[PBE] Al4ZnPt(100) (space group I422), slab thickness = 6.1 Å (remark: doubtful): density of states within about 0.2 eV of the Fermi level = 0.549 states/eV per atom
[HSE06@PBE] W2S3Se (space group Cm), ultrathin sheet, 3-layer slab: calculated band gap = 1.21 eV
[SevenNet-0+D3(BJ) (machine-learned potential)] Li4H3ZnN3 (space group Imm2): bulk modulus = 67 GPa
[PBEsol] rutile-type vanadium(II) fluoride: magnetic moment = 1.00 μB per atom
[PBE] lithium fluoride (space group I4/mmm), neutral hydrogen at an interstitial site (H_i), biaxially strained by +0.5% in the (001) plane, cell of 32 atoms: largest shift of a host atom = 0.185 Å
[PBE+D3(BJ)] Y2C2IBr (space group Cm): calculated band gap = 0.00 eV
[PBE+D3] bcc gold(111), slab thickness = 13.1 Å (remark: doubtful: it includes the strain energy of another functional's geometry): surface energy = 1.63 J/m²; vs expt.: Au (Fm-3m): mean surface energy = 1.4 J/m² (solid-vapor)
[HSE06] Mo2S3Se (space group Pmm2), Sb substituting for Se, 1 in 4: calculated widest gap near the Fermi level = 0.828 eV, calculated gap between filled and empty levels = 0.000 eV; vs expt.: Mo2S3Se (alloy, P63/mmc): optical gap = 1.79 eV (1 layer, photoluminescence)